Simulation summary

Task: estimate the WC result for LaNiO2 in P4/mmm (biaxially strained by -1% in the (100) plane).
Answer: calculated bandgap energy 0.0 eV

Task: estimate the HISS result for Hg3ZnSe3Te in Pm.
Answer: calculated bandgap energy 0.7 eV

Q: What does LDA give for GaAl2N3 in P-3m1 (at 4 gigapascals)?
A: The calculated bandgap energy is 2.8 eV.
In the lab, GaAl2N3 (alloy, P63mc) shows a band gap of 4.87 eV (film, optical transmittance and reflectance).

Q: What does r2SCAN50 give for Na2HgSnS3Te in Cm?
A: The calculated bandgap energy is 4.0 eV.

Q: What does r2SCAN+rVV10 give for InSb3Se4Te2 in R3m?
A: The calculated bandgap energy is 0.4 eV.

Task: estimate the HISS result for Nb3Se2Te4 in P3m1 (at 2 gigapascals).
Answer: calculated bandgap energy 0.0 eV

Task: estimate the HSE06@PBE result for wurtzite CdSe (at 6 gigapascals).
Answer: calculated bandgap energy 1.6 eV
When CdSe (P63mc) at ambient pressure is measured, the band gap is 1.74 eV (300 K).

Q: What does HSE06 give for NiRe2O8 in P-3m1 (biaxially strained by +1% in the (0001) plane)?
A: The calculated bandgap energy is 5.0 eV.

Task: estimate the evGW0@r2SCAN result for β-GaS in P63/mmc.
Answer: calculated bandgap energy 2.9 eV
Measurements on it find a band gap of 2.53 eV.

Task: estimate the HSE06+D3(BJ) result for SnPt2S2Se4 in C2.
Answer: calculated bandgap energy 0.8 eV

Task: estimate the r2SCAN result for LiAlO2 in P41212.
Answer: calculated bandgap energy 5.5 eV

Task: estimate the HSE06 result for TaVGa2 in Pm.
Answer: calculated bandgap energy 0.0 eV

Task: estimate the HSE06 result for CdIn2Te2Se2 in C2.
Answer: calculated bandgap energy 1.5 eV

Task: estimate the WC result for Pt4Si3Ge in Pm (-1% uniaxial strain along [001]).
Answer: calculated bandgap energy 0.0 eV

Q: What does PBEsol+DMFT give for NbMoN in P4/nmm (biaxially strained by -2% in the (001) plane)?
A: The calculated bandgap energy is 0.0 eV.

Task: estimate the GW (G0W0@LDA) result for cubic SrCl2 (biaxially strained by -1.2% in the (111) plane).
Answer: calculated bandgap energy 7.6 eV
Measurements on unstrained SrCl2 (Fm-3m) find a band gap of 7.5 eV.